With HSEsol, we obtain for Hf2ZrGeS8 [P-42m, No. 111] (at 5 GPa) a computed smallest direct gap of 1.463 eV.

Calculations on Ta2O5 [P21/m] with PBE0+D3(BJ)-ATM yield a computed smallest direct gap of 5.498 eV. As measured, Ta2O5 (Amm2) has a band gap of 4.0 eV (powder, diffuse reflectance).